DFT results

Experiment gives TlAgTe2 (phase not stated) a band gap of 0.6 eV. When TlAgTe2 (I-4m2, tetragonal) is calculated with r2SCAN-L, the theoretical band gap is 0.0 eV. Measurements on Bi2Hg3S2Cl8 (C2/m) find an optical gap of 3.26 eV (at an unstated temperature, by optical measurement). We ran HSE06 on Bi2Hg3S2Cl8 (C2/m, monoclinic) (r2SCAN+rVV10 optimized structure) and found that its theoretical band gap is 4.0 eV. We ran PBEsol on GdVO4 (gadolinium vanadate) (I41/amd, tetragonal) and found that its theoretical band gap is 3.0 eV. Measurements on OsSb2 (Pnnm) find an optical gap of 0.21 eV (at 298 K, by diffuse reflectance). We ran B3LYP on marcasite-type osmium diantimonide (structure from r2SCAN relaxation) and found that its theoretical band gap is 1.2 eV. We ran rev-vdW-DF2 on CrVO4-type indium vanadate and found that its theoretical band gap is 3.0 eV. In the lab, TiS3 (P21/m) shows a band gap of 1.3 eV. We ran r2SCANh on TiS3 (titanium trisulfide) (P21/m, monoclinic) (r2SCAN+rVV10 optimized structure) and found that its theoretical band gap is 1.1 eV. As measured, Sr2TiO4 (I4/mmm) has a band gap of 3.25 eV (powder, photoelectrochemical photocurrent spectrum). We ran r2SCANh on Ruddlesden-Popper Sr2TiO4 (I4/mmm) (on the r2SCAN structure) and found that its theoretical band gap is 3.3 eV. Measurements on S (Fddd) find a band gap of 2.65 eV (direct). We ran PBEsol on rhombohedral S (R-3) and found that its theoretical band gap is 2.0 eV. We ran LDA on NaIn(TeO3)2 (Pbca) and found that its theoretical band gap is 2.9 eV. We ran B3LYP on CsSnI3 (Pnma) (remark: it relaxed far from the starting structure) and found that its theoretical band gap is 2.0 eV. When beta-potassium chromate is calculated with B3LYP, the theoretical band gap is 4.8 eV. As measured, NaSb (P21/c) has a band gap of 0.82 eV. We ran DD-r2SCANH with spin-orbit coupling on NaSb (P21/c) (on the r2SCAN+rVV10 structure) and found that its theoretical band gap is 1.1 eV. When brannerite-type magnesium metavanadate is calculated with r2SCANh, the theoretical band gap is 4.0 eV. As measured, BiCuOSe (P4/nmm) has a band gap of 0.8 eV (ZrCuSiAs type). We ran HSE06 with spin-orbit coupling on BiCuOSe (bismuth copper oxyselenide) (P4/nmm, tetragonal) (structure from r2SCAN relaxation) and found that its theoretical band gap is 0.7 eV. As measured, NiO (Fm-3m) has a band gap of 4.3 eV (rocksalt (cubic)). We ran CAM-B3LYP on rock-salt nickel oxide (cell and ions relaxed in r2SCAN+U) and found that its theoretical band gap is 7.7 eV. Experiment gives Bi7O5F11 (C2) a band gap of 4.05 eV (UV-vis diffuse reflectance). When Bi7O5F11 (C2, monoclinic) is calculated with r2SCAN, corrected for spin-orbit coupling, the theoretical band gap is 4.0 eV. We ran QSGW on scheelite-type barium tungstate (structure from r2SCAN relaxation) and found that its theoretical band gap is 8.6 eV. Measurements on Na2Ga2GeS6 (Fdd2) find a band gap of 3.1 eV (orthorhombic). When Na2Ga2GeS6 (Fdd2, orthorhombic) (structure from r2SCAN relaxation) is calculated with PBE0, the theoretical band gap is 4.6 eV. In experiments on SnP2S6 (R3), the band gap is 2.3 eV (layered rhombohedral R3, single crystal, UV-Vis-NIR transmission). When SnP2S6 (R3) is calculated with HSEsol, the theoretical band gap is 2.2 eV. Measurements on Tl3AsSe3 (R3m) find a band gap of 1.3 eV. We ran QSGW on Tl3AsSe3 (thallium arsenic selenide) (R3m, rhombohedral) (r2SCAN+rVV10 optimized structure) and found that its theoretical band gap is 1.6 eV. When BaMnO3 (barium manganite) (P63mc, hexagonal) (cell and ions relaxed in r2SCAN+U) is calculated with G₀W₀@r2SCAN with spin-orbit coupling, the theoretical band gap is 3.9 eV. We ran RPBE on antifluorite sodium telluride and found that its theoretical band gap is 2.1 eV. We ran HSE06 with spin-orbit coupling on NaInTe2 (I4/mcm, tetragonal) (r2SCAN+rVV10 optimized structure) and found that its theoretical band gap is 1.2 eV. We ran mTASK on Li2SO4·H2O (P21, monoclinic) (structure from r2SCAN relaxation) and found that its theoretical band gap is 9.8 eV. We ran an optimally tuned hybrid with spin-orbit coupling on rock-salt BaTe (Fm-3m) (on the r2SCAN+rVV10 structure) and found that its theoretical band gap is 2.7 eV. In experiments on Ba2YGaTe5 (Cmc21), the band gap is 1.08 eV (powder, diffuse reflectance). We ran HSE06 with spin-orbit coupling on Ba2YGaTe5 (Cmc21) (on the r2SCAN+rVV10 structure) and found that its theoretical band gap is 0.8 eV. In experiments on Sb2S3 (Pnma), the band gap is 1.7 eV (orthorhombic, 300 K). We ran LC-ωPBE on stibnite antimony trisulfide (r2SCAN+rVV10 optimized structure) and found that its theoretical band gap is 5.9 eV. Measurements on Rb2TeBr6 (Fm-3m) find an optical gap of 2.07 eV (powder, UV-visible absorption edge). When vacancy-ordered double perovskite rubidium hexabromotellurate is calculated with r2SCAN0, the theoretical band gap is 3.3 eV. When Ni3V2O8 (Cmce) is measured, the band gap is 2.29 eV (Kagome staircase, single crystal, 300 K, optical absorption). We ran r2SCAN on Ni3V2O8 (Cmce) and found that its theoretical band gap is 2.1 eV. When dolerophanite (copper oxysulfate) is calculated with AM05, the theoretical band gap is 0.1 eV. When SnTe (Fm-3m) is measured, the band gap is 0.18 eV (rock salt). We ran SCAN on rock-salt tin telluride (Fm-3m, cubic) and found that its theoretical band gap is 0.0 eV. Experimentally, Cs4PbBr6 (R-3c) has an optical gap of 3.9 eV (Pb2+ A-band transition energy). We ran TASK on zero-dimensional perovskite Cs4PbBr6 (R-3c) (on the r2SCAN+rVV10 structure) and found that its theoretical band gap is 5.3 eV.